First-principles data

MnFeCo2 (space group No. 225) / r2SCAN / volume 11.5 Å³ per atom
Ag2O3 (space group No. 43), temperature: 300, mass of: O, mass: 108.0 / Boltzmann equation in r²SCAN, with O's mass set to 108 / average lattice thermal conductivity at 300 K (BTE, r2SCAN) with the atomic mass of one element changed 8.10 W/(m·K) / maximum directional κL at 300 K from the r2SCAN phonon Boltzmann transport equation with one element's mass modified 9.85 W/(m·K) / minimum over directions of the lattice thermal conductivity κl at 300 K from r2SCAN Boltzmann transport with mass substitution on one element 5.14 W/(m·K) / κ_lat anisotropy ratio (max/min) at 300 K from the r2SCAN phonon BTE with mass substitution on a single element 1.92 / direction-averaged κL at 300 K without isotope scattering (r2SCAN phonon BTE, modified atomic mass for one element) 8.13 W/(m·K) / mean relative phonon linewidth at 300 K (BTE, r2SCAN, one element's mass changed) 0.70 %
CaSnO3 (space group R-3), (0001) surface / r²SCAN+rVV10 / valence band maximum below the vacuum level 4.40 eV; vs experimental value: CaSnO3 (Pnma): ionisation energy 8.207 eV (film, 17 nm, in situ UPS)
Zr2Ir3In2 (space group No. 160) / r2SCAN / magnetization M 0.00 μB per atom
α-CuGaO2 / DD-r²SCANH with spin-orbit coupling / computed bandgap 2.86 eV; vs experimental value: band gap 2.55 eV (powder, optical absorption)
CuHg2BS4 (space group I-42m) / r²SCAN+rVV10 / theoretical density 6.53 g/cc / energy above the lowest-energy combination of other phases 78 meV/atom / cohesive energy (E_coh) 3.30 eV per atom
HfVO4 (space group No. 13), temperature: 300 / r2SCAN / 4-phonon to total scattering rate ratio for heat-carrying modes (phonon BTE, r2SCAN, 300 K) 3.2 % / mean free path above which phonons carry half of the heat at 300 K (Boltzmann transport, r²SCAN) 44.3 nm
Cr2F5 (space group No. 15) / harmonic phonons (r²SCAN+U, with PBEsol+U's Born charges) / r2SCAN+U frequency of the lowest zone-center optical mode (imaginary reported as negative) 45 cm⁻¹ / highest zone-centre mode frequency from r²SCAN+U, neglecting LO–TO splitting 625 cm⁻¹ / min ωph(q) over cell-doubling q (r2SCAN+U, < 0 if imaginary) 52 cm⁻¹ / imaginary soft-mode frequency from r2SCAN with a Hubbard U correction (most negative value, 0 if none) 0 cm⁻¹ / highest r2SCAN+U phonon frequency 716 cm⁻¹ / centroid of the r2SCAN+U phonon DOS 303 cm⁻¹